Calculated properties

[GGA-PBEsol] Sr2HfTiO6 (P4/mmm), at 12 GPa: lattice parameter a = 5.534 Å, unit-cell edge length c = 3.944 Å, crystal density = 6.841 g/cm3, nearest-neighbor distance averaged over all atoms = 2.095 Å, minimum first-shell coordination distance d_min of O = 1.900 Å, maximum first-shell bond length around oxygen = 2.014 Å
[GGA-PBEsol] lonsdaleite (C) (P6_3/mmc, No. 194), under biaxial strain of -1% in the (0001) plane: lattice parameter a = 2.473 Å, unit-cell edge length c = 4.161 Å, crystal density = 3.620 g/cm3, nearest-neighbor distance averaged over all atoms = 1.521 Å, minimum first-shell coordination distance d_min of C = 1.521 Å, maximum first-shell bond length around carbon = 1.556 Å; vs experiment: unstrained C (P63/mmc): a = 2.52, c = 4.12 Å (diffraction); unstrained C (phase not stated): density = 2.25 g/cm³ (black form)
[GGA-PBEsol] thortveitite-type Sc2Si2O7, under biaxial strain of +2% in the (001) plane: lattice parameter a = 6.616 Å, unit cell dimension b = 8.672 Å, unit-cell edge length c = 4.619 Å, crystal density = 3.323 g/cm3, nearest-neighbor distance averaged over all atoms = 1.722 Å, minimum first-shell coordination distance d_min of Si = 1.626 Å; vs experiment: Sc2Si2O7 (C2/m): a = 6.505, b = 8.501, c = 4.68 Å (295 K, powder X-ray diffraction, on the paper's own axes); unstrained Sc2Si2O7 (C2/m): density = 3.39 g/cm³
[GGA-PBE] In2Tl2IClBr2 (P4mm, No. 99), uniaxial strain ∥ [110]: -3.6%: lattice parameter a = 5.695 Å, unit-cell edge length c = 8.566 Å, crystal density = 5.748 g/cm3, nearest-neighbor distance averaged over all atoms = 3.257 Å, minimum first-shell coordination distance d_min of Br = 3.222 Å, maximum first-shell bond length around bromine = 4.391 Å
[GGA-PBEsol] NbTaLi2O6 (P4/m, No. 83), at 2 GPa: lattice parameter a = 5.338 Å, unit-cell edge length c = 3.903 Å, crystal density = 5.729 g/cm3, nearest-neighbor distance averaged over all atoms = 2.039 Å, minimum first-shell coordination distance d_min of Nb = 1.952 Å, maximum first-shell bond length around niobium = 1.970 Å
[GGA-PBE] Ti4Si3Ge (P2/m, No. 10), uniaxial strain ∥ [100]: -1.5%: lattice parameter a = 4.299 Å, unit cell dimension b = 3.668 Å, unit-cell edge length c = 7.621 Å, crystal density = 4.824 g/cm3, nearest-neighbor distance averaged over all atoms = 2.631 Å, minimum first-shell coordination distance d_min of Si = 2.607 Å
[r²SCAN] LaZrNO2 (Pmma): lattice parameter a = 5.995 Å, unit cell dimension b = 3.989 Å, unit-cell edge length c = 6.041 Å, crystal density = 6.349 g/cm3, nearest-neighbor distance averaged over all atoms = 2.157 Å, minimum first-shell coordination distance d_min of La = 2.412 Å
[GGA-PBEsol] Ga2AlN3 (Cmc2_1, No. 36), uniaxial strain ∥ [010]: +3.6%: lattice parameter a = 9.375 Å, unit cell dimension b = 5.662 Å, unit-cell edge length c = 5.092 Å, crystal density = 5.122 g/cm3, nearest-neighbor distance averaged over all atoms = 1.918 Å, minimum first-shell coordination distance d_min of N = 1.898 Å
[GGA-PBEsol] LaB12Pb (P4/mmm, No. 123), under biaxial strain of -1% in the (001) plane: lattice parameter a = 4.119 Å, unit-cell edge length c = 8.355 Å, crystal density = 5.575 g/cm3, nearest-neighbor distance averaged over all atoms = 1.856 Å, minimum first-shell coordination distance d_min of La = 3.028 Å, maximum first-shell bond length around lanthanum = 3.033 Å
[GGA-PBE] NbTaK2O6 (Pmm2, No. 25): lattice parameter a = 4.012 Å, unit cell dimension b = 8.025 Å, unit-cell edge length c = 4.106 Å, crystal density = 5.627 g/cm3, nearest-neighbor distance averaged over all atoms = 2.119 Å
[GGA-PBEsol] SrTiO3 (P4/mbm), +0.8% biaxial strain in the (110) plane: lattice parameter a = 5.519 Å, unit-cell edge length c = 3.927 Å, crystal density = 5.095 g/cm3, nearest-neighbor distance averaged over all atoms = 2.112 Å, minimum first-shell coordination distance d_min of O = 1.939 Å, maximum first-shell bond length around oxygen = 1.964 Å; vs experiment: unstrained SrTiO3 (Pm-3m): density = 5.13 g/cm³ (specific gravity)
[GGA-PBEsol] InGa3O6 (Cm), at 9 GPa: lattice parameter a = 11.04 Å, unit cell dimension b = 3.039 Å, unit-cell edge length c = 6.405 Å, crystal density = 6.721 g/cm3, nearest-neighbor distance averaged over all atoms = 1.907 Å, minimum first-shell coordination distance d_min of In = 2.026 Å